First-principles data

Q: What does PBE give for alpha2-GaTi3?
A: The average volume per atom is 16.4 Å³/atom.
As measured, it has a volume of 16.54 Å³/atom (diffraction).